Simulation summary

According to HSE06+D3(BJ), Ga4Al4TeSe7 [P3m1, No. 156] (biaxially strained by +1.5% in the (0001) plane) has a theoretical minimum direct energy gap of 1.794 eV. According to DD-r2SCANH, Cs2O8IBr [I-4m2] has a theoretical minimum direct energy gap of 7.193 eV. According to r2SCAN+rVV10, Ca2ZrSnO6 [Pmm2, No. 25] has a theoretical minimum direct energy gap of 3.921 eV. At the WC level, Mg3InN3 [P6_3/mmc, No. 194] shows a theoretical minimum direct energy gap of 0.201 eV. At the rev-vdW-DF2 level, Ge2Sn2TeSSe2 [Cm, No. 8] shows a theoretical minimum direct energy gap of 0.600 eV. According to DFT-HSE06, BeCdGe2As4 [I-42m, No. 121] (in the unit cell of BeZnGe2As4) has a theoretical minimum direct energy gap of 0.525 eV. At the WC level, SiGe [P3m1, No. 156] shows a theoretical minimum direct energy gap of 0.584 eV. At the DFT-HSE06 level, Te [R-3] (at 1 GPa) shows a theoretical minimum direct energy gap of 1.214 eV. As measured, Te (P3121) at ambient pressure has a band gap of 0.33 eV (0 K). At the DSH level, HfSnO4 [P-3m1, No. 164] shows a theoretical minimum direct energy gap of 4.922 eV. According to r2SCAN+rVV10, Mg2Cd3S3Se2 [Imm2, No. 44] (under uniaxial strain of -1% in the [001] direction) has a theoretical minimum direct energy gap of 1.840 eV. At the DD-RSH-CAM level, LaAlF6 [Fm-3m, No. 225] (under uniaxial strain of -2% in the [110] direction) shows a theoretical minimum direct energy gap of 14.07 eV. According to DFT-HSE06, AgGaTe2 [I-42d] (+1% uniaxial strain along [110]) has a theoretical minimum direct energy gap of 1.177 eV, a mh* (harmonic average over directions) of 0.212 mₑ, an elastic strain energy of 0.458 meV/atom and a stress along the uniaxial loading direction (positive for tension) of 0.494 GPa. Measurements on unstrained AgGaTe2 (chalcopyrite, I-42d) find a band gap of 1.35 eV. At the DD-RSH-CAM level, C8H10N2O6 [P1, No. 1] (pressure: 1.5 GPa) shows a theoretical minimum direct energy gap of 7.064 eV. According to DFT-HSE06, SrBiSbB2O7 [R3, No. 146] has a theoretical minimum direct energy gap of 4.005 eV and a mh* (harmonic average over directions) of 1.319 mₑ. According to DFT-HSE06, Ga4Al3In3P4Sb6 [Cm, No. 8] (pressure: 1.5 GPa) has a theoretical minimum direct energy gap of 0.710 eV. According to GW (G₀W₀@HSE06), Tl2O2ClBr [Pmm2, No. 25] has a theoretical minimum direct energy gap of 2.678 eV. At the DFT-r2SCAN level, Lu2ZnPtO6 [C2/m, No. 12] shows a theoretical minimum direct energy gap of 2.210 eV. According to TPSSh, Pb4Sn2STe5 [P3m1, No. 156] has a theoretical minimum direct energy gap of 0.824 eV. According to HSE06+D3(BJ), C10H4Cl4N2O2 [C2/c] (at 4.5 GPa) has a theoretical minimum direct energy gap of 3.483 eV. At the r2SCAN+rVV10 level, SnZnO2 [P2_1/m, No. 11] (pressure: 5 GPa) (remark: doubtful) shows a theoretical minimum direct energy gap of 1.351 eV. At the sX-LDA level, ZnCd4S4Se [P1, No. 1] (under uniaxial strain of -1% in the [010] direction) shows a theoretical minimum direct energy gap of 1.735 eV. At the DD-RSH-CAM level, VAsO5 [P4/nmm, No. 129] (in the unit cell of VPO5) shows a theoretical minimum direct energy gap of 5.718 eV and a median of the optical transition energies of 10.60 eV. According to DFT-PBEsol, K2Ti4O9 [C2/m] (-1.2% uniaxial strain along [010]) has a theoretical minimum direct energy gap of 3.245 eV. In experiments on unstrained K2Ti4O9 (C2/m), the band gap is 3.54 eV (optical absorption edge). According to DFT-HSE06, Zn4ScGaO7 [P63/mmc] has a theoretical minimum direct energy gap of 3.198 eV.